PET-OMat-S (machine-learned potential) predicts that trigonal MnVAsSb (space group P3m1, No. 156) has a softest optical mode frequency at q = 0 (negative if unstable) of 145.9 cm⁻¹.

SCC-DFTB+LJ (tight binding) predicts that a sheet of C (+2.4% uniaxial strain in its plane, at right angles to a shortest lattice vector) has a softest optical mode frequency at q = 0 (negative if unstable) of 793.5 cm⁻¹.

In the lab, unstrained CsCdBr3 (P63/mmc) shows a refractive index of 1.76 (at 1000 nm, quoted in a review table). DFT-PBEsol predicts that hexagonal caesium cadmium bromide (space group P63/mmc, No. 194) (uniaxial strain ∥ [0001]: +1%) has a softest optical mode frequency at q = 0 (negative if unstable) of 18.72 cm⁻¹, a direction-averaged optical dielectric constant of 3.549, a directionally averaged long-wavelength refractive index of 1.884 and an optical anisotropy Δn (ne − no) of 0.047.

PBEsol+D3 predicts that CuPt-ordered Ga0.5In0.5As (space group R3m, No. 160) has a softest optical mode frequency at q = 0 (negative if unstable) of 44.32 cm⁻¹.

MACE-MPA-0 (machine-learned potential) predicts that orthorhombic Ti2N2O (space group Cmc21, No. 36) has a softest optical mode frequency at q = 0 (negative if unstable) of 79.79 cm⁻¹.

PET-OMat-S (machine-learned potential) predicts that Li2NiTiS4 (space group P2/m) has a softest optical mode frequency at q = 0 (negative if unstable) of -77.62 cm⁻¹.

DFT-PBEsol predicts that rutile stannic oxide has a softest optical mode frequency at q = 0 (negative if unstable) of 102.9 cm⁻¹.

SevenNet-l3i5 (machine-learned potential) gives tetragonal ordered ZnS0.5Se0.5 (space group P-4m2, No. 115) (uniaxial [100] strain of -1.5%, laterally clamped) a softest optical mode frequency at q = 0 (negative if unstable) of 77.23 cm⁻¹.

MACE-MPA-0 (machine-learned potential) predicts that orthorhombic K2OsCl3Br3 (space group Fmm2, No. 42) has a softest optical mode frequency at q = 0 (negative if unstable) of -28.22 cm⁻¹.

GFN1-xTB (tight binding) predicts that trigonal Ge4SnC3 (space group P3m1, No. 156) has a softest optical mode frequency at q = 0 (negative if unstable) of 33.13 cm⁻¹.

MACE-MPA-0 (machine-learned potential) gives hexagonal HfMn (space group P-6m2, No. 187) (remark: not the ground state; doubtful: it relaxed to a cell whose proportions differ from the given one's by over 8%) a softest optical mode frequency at q = 0 (negative if unstable) of 88.30 cm⁻¹.

DFT-r2SCAN predicts that zinc blende beryllium sulphide (uniaxial strain ∥ [001]: -1%) has a softest optical mode frequency at q = 0 (negative if unstable) of 567.1 cm⁻¹, a direction-averaged optical dielectric constant of 4.947, a directionally averaged long-wavelength refractive index of 2.224 and an optical anisotropy Δn (ne − no) of -0.008.

DFT-PBEsol gives trigonal GaBP2 (space group P3m1, No. 156) (+0.8% equibiaxial strain in (0001)) a softest optical mode frequency at q = 0 (negative if unstable) of 115.7 cm⁻¹.

SevenNet-l3i5 (machine-learned potential) gives ScCuOTe (space group Pmm2) (+3% biaxial strain in the (001) plane) a softest optical mode frequency at q = 0 (negative if unstable) of 37.03 cm⁻¹.

PET-MAD-S 1.6 (machine-learned potential) predicts that C40 chromium disilicide (uniaxial strain ∥ [0001]: +2.4%) has a softest optical mode frequency at q = 0 (negative if unstable) of 211.1 cm⁻¹.

DFT-r2SCAN gives tetragonal tantalum arsenide (space group I41md, No. 109) (+1.6% equibiaxial strain in (001)) a softest optical mode frequency at q = 0 (negative if unstable) of 120.2 cm⁻¹.

SevenNet-l3i5 (machine-learned potential) predicts that orthorhombic ordered InP0.5As0.25Sb0.25 (space group Pmm2, No. 25) has a softest optical mode frequency at q = 0 (negative if unstable) of 47.94 cm⁻¹.

PET-OMAD-S (machine-learned potential) predicts that trigonal ordered Cd0.5Hg0.5S0.5Se0.5 (space group P3m1, No. 156) (-3% equibiaxial strain in (0001)) has a softest optical mode frequency at q = 0 (negative if unstable) of 23.83 cm⁻¹.

SevenNet-0 (machine-learned potential) gives tetragonal ordered NiGe0.4Si0.6 (space group P4/mmm, No. 123) (remark: doubtful: it relaxed to a cell whose proportions differ from the given one's by over 8%) a softest optical mode frequency at q = 0 (negative if unstable) of 28.90 cm⁻¹.

PET-MAD-S 1.6 (machine-learned potential) predicts that monoclinic In2GaAl3N6 (space group Cm, No. 8) has a softest optical mode frequency at q = 0 (negative if unstable) of 99.01 cm⁻¹.

DFT-PBE predicts that hexagonal zinc(II) selenide has a softest optical mode frequency at q = 0 (negative if unstable) of 50.91 cm⁻¹.

DFT-PBEsol predicts that gallium(III) nitride has a softest optical mode frequency at q = 0 (negative if unstable) of 138.1 cm⁻¹.

SevenNet-0 (machine-learned potential) gives tetragonal CoCuAl2 (space group P4/mmm, No. 123) a softest optical mode frequency at q = 0 (negative if unstable) of 97.07 cm⁻¹.

DFT (LDA) predicts that rhombohedral ordered Cd0.5Zn0.5Se0.5Te0.5 (space group R3m, No. 160) has a softest optical mode frequency at q = 0 (negative if unstable) of 38.92 cm⁻¹.

PET-OMat-S (machine-learned potential) gives orthorhombic ZrPtGe2 (space group Pmc21, No. 26) a softest optical mode frequency at q = 0 (negative if unstable) of 64.10 cm⁻¹.

PET-MAD-S 1.6 (machine-learned potential) gives rhombohedral Al4C2Si (space group R3m, No. 160) (remark: doubtful: it relaxed to a cell whose proportions differ from the given one's by over 8%) a softest optical mode frequency at q = 0 (negative if unstable) of 108.1 cm⁻¹.

DFT-PBEsol gives K2NiO2 (space group I4/mmm) a softest optical mode frequency at q = 0 (negative if unstable) of 91.02 cm⁻¹.

PBE+D3(BJ) predicts that trigonal ordered Hf0.5Zr0.5S1.5Se0.5 (space group P3m1, No. 156) (uniaxial strain ∥ [0001]: -1%) has a softest optical mode frequency at q = 0 (negative if unstable) of 29.77 cm⁻¹.

PET-OMat-S (machine-learned potential) predicts that hexagonal ordered CoPdSi0.5Ge0.5 (space group P-6m2, No. 187) (remark: not the ground state) has a softest optical mode frequency at q = 0 (negative if unstable) of 66.88 cm⁻¹.

DFT-r2SCAN predicts that trigonal ordered Si0.5Ge0.25Sn0.25 (space group P3m1, No. 156) (under 1 GPa pressure) has a softest optical mode frequency at q = 0 (negative if unstable) of 56.23 cm⁻¹.

DFT-r2SCAN gives cubic TiGeO4 (space group F-43m, No. 216) a softest optical mode frequency at q = 0 (negative if unstable) of -49.15 cm⁻¹.

PET-OMAD-S (machine-learned potential) gives rhombohedral LiBiSe3 (space group R-3c, No. 167) a softest optical mode frequency at q = 0 (negative if unstable) of -79.42 cm⁻¹.